{"compound": "orthorhombic Ag7Ca2", "space_group": "Cmcm, no. 63", "method": "DFT-PBE", "a-axis lattice constant [angstrom]": 9.553, "unit-cell edge length b [angstrom]": 5.578, "cell parameter along the c axis [angstrom]": 14.26, "calculated density [g/cm^3]": 7.301, "mean nearest-neighbour distance [angstrom]": 2.902, "minimum nearest-neighbour distance [angstrom]": 2.757}
{"compound": "monoclinic ordered NiGe0.5Si0.5", "space_group": "P2_1/m, no. 11", "method": "DFT-PBE", "a-axis lattice constant [angstrom]": 5.293, "unit-cell edge length b [angstrom]": 3.402, "cell parameter along the c axis [angstrom]": 5.763, "calculated density [g/cm^3]": 6.979, "mean nearest-neighbour distance [angstrom]": 2.316, "β (conventional cell) [°]": 90.06}
{"compound": "orthorhombic platinum silicide", "space_group": "Pnma, no. 62", "method": "DFT-PBE", "a-axis lattice constant [angstrom]": 5.659, "unit-cell edge length b [angstrom]": 3.624, "cell parameter along the c axis [angstrom]": 5.995, "expt.": "a = 5.595, b = 3.603, c = 5.932 Å (diffraction, on the paper's own axes)"}
{"compound": "rhombohedral Ga4Li2PtRh", "space_group": "R-3m, no. 166", "system": "Pd atom occupying a Rh lattice site (Pd_Rh), under +2% of biaxial strain in the (0001) plane ({111} on the underlying cubic axes), 25% Pd", "method": "DFT-PBE", "a-axis lattice constant [angstrom]": 4.428, "cell parameter along the c axis [angstrom]": 21.09, "average of the 8 shortest interatomic distances from the doping site [angstrom]": 2.710, "per-atom volume change ΔV/V_0 [%]": 0.245}
{"compound": "rhombohedral ordered In0.6Ga0.4P0.6As0.4", "space_group": "R3m, no. 160", "method": "DFT-PBEsol", "a-axis lattice constant [angstrom]": 4.093, "cell parameter along the c axis [angstrom]": 50.28, "calculated density [g/cm^3]": 4.963, "mean nearest-neighbour distance [angstrom]": 2.455, "minimum nearest-neighbour distance [angstrom]": 2.351}
{"compound": "rhombohedral Ge2N4Si", "space_group": "R3m, no. 160", "method": "DFT-PBEsol", "a-axis lattice constant [angstrom]": 5.710, "cell parameter along the c axis [angstrom]": 13.97}
{"compound": "defect pyrochlore silver antimonate", "system": "Au atom occupying an Ag lattice site (Au_Ag), 1 in 8", "method": "DFT-PBEsol", "a-axis lattice constant [angstrom]": 10.29, "average of the 6 shortest interatomic distances from the doping site [angstrom]": 2.544, "per-atom volume change ΔV/V_0 [%]": -0.018}
{"compound": "rhombohedral H6NaP", "space_group": "R-3m, no. 166", "method": "DFT-PBE", "a-axis lattice constant [angstrom]": 6.381, "cell parameter along the c axis [angstrom]": 5.974, "calculated density [g/cm^3]": 1.419, "mean nearest-neighbour distance [angstrom]": 1.623, "average distance d_avg from P to the 6 nearest atoms [angstrom]": 1.505}
{"compound": "Mg5CdO6", "space_group": "C2/m", "method": "DFT-PBE", "a-axis lattice constant [angstrom]": 10.21, "unit-cell edge length b [angstrom]": 3.065, "cell parameter along the c axis [angstrom]": 8.744}
{"compound": "carbon", "system": "P at a substitutional site (P_C) in a sheet, 1 in 32", "method": "DFT-PBEsol", "a-axis lattice constant [angstrom]": 2.474, "out-of-plane distance between the outermost atoms [angstrom]": 1.260, "average of the 3 shortest interatomic distances from the doping site [angstrom]": 1.752, "change in the in-plane area per atom [%]": 1.043}
{"compound": "monoclinic ordered PdTe0.5Se1.5", "space_group": "P2_1, no. 4", "method": "rev-vdW-DF2", "a-axis lattice constant [angstrom]": 6.294, "unit-cell edge length b [angstrom]": 6.367, "cell parameter along the c axis [angstrom]": 6.392, "calculated density [g/cm^3]": 7.488, "mean nearest-neighbour distance [angstrom]": 2.575, "β (conventional cell) [°]": 91.21}
{"compound": "rhombohedral bismuth", "system": "Sb at a substitutional site (Sb_Bi), 12.5% Sb", "method": "DFT-r2SCAN", "a-axis lattice constant [angstrom]": 4.507, "average of the 6 shortest interatomic distances from the doping site [angstrom]": 3.342, "per-atom volume change ΔV/V_0 [%]": -1.100}